Simulation summary

Formula & Space group & Case & Functional & Remark & Result & experiment \\
\hline
LaPdCu$_4$ & R3m & P = 3 GPa & PBEsol & - & volume 15 Å³/atom & - \\
hexagonal diamond Si & - & -1% biaxial strain parallel to (10-10) & PET-OMAD-S (machine-learned potential) & - & lowest optical phonon at the zone centre (negative if imaginary) 76.27 cm⁻¹ & - \\
LuNbO4 & P-4m2 & - & PBEsol & doubtful & mean electron effective mass 0.58 m_e & - \\
IrAgCd4Al2 & R3m & - & PBEsol & - & volume 19 Å³/atom & - \\
K$_2$SbNbO$_6$ & Pmm2 & - & PBE & doubtful & hole mass (harmonic mean over directions) 1.284 m_e & - \\
YAlN2 & P3m1 & - & revPBE & - & formation energy -1.3 eV/atom & - \\
NaLiTa2O6 & R3 & -4.5% uniaxial strain along [11-20] & PBE & - & energy relative to the unstrained cell 14.61 meV/atom; uniaxial stress, positive in tension -8.600 GPa & - \\
FeCo$_2$MnNi$_4$ & P-4m2 & - & MACE-MPA-0 (machine-learned potential) & - & lowest optical phonon at the zone centre (negative if imaginary) 148.6 cm⁻¹ & - \\
Tl$_4$C$_3$ & R-3m & - & PET-OMat-S (machine-learned potential) & - & volume 20 Å³/atom & - \\
Ti$_2$NbTaSi$_8$ & Pmm2 & - & PBE & - & density of states within about 0.4 eV of the Fermi level 0.380 states/eV per atom & - \\
In$_2$NP & R3m & - & PBE & - & density 5.428 g/cm³; mean distance to the nearest neighbour 2.296 Å; lattice constant a 3.878 Å; lattice constant c 19.36 Å; mean distance from the P site to its 4 nearest neighbours 2.508 Å & - \\
fluorite-type PtGa2 & Fm-3m & - & PBE & - & formation energy -0.6 eV/atom & - \\
CdZn$_4$S$_5$ & R3m & - & HSE06 & - & calculated band gap 2.8 eV & CdZn4S5 (alloy, F-43m): band gap = 3.25 eV (film, 190 nm, optical absorption) \\
cubic VC & - & P = 12 GPa & PBEsol & without LO-TO splitting & highest zone-center phonon frequency 606 cm-1 & - \\
WMo$_3$Se$_8$ & Pmm2 & - & rev-vdW-DF2 & - & volume 21 Å³/atom & - \\
FeCl$_2$ & C2/m & +1.5% biaxial strain parallel to (001) & rev-vdW-DF2 & not the ground state & largest spin moment on one atom 3.453 μB; energy relative to the unstrained cell 2.167 meV/atom; mean in-plane stress, positive in tension 1.231 GPa & unstrained FeCl2 (R-3m): ordered moment = 4.5 μB (for Fe, neutron diffraction) \\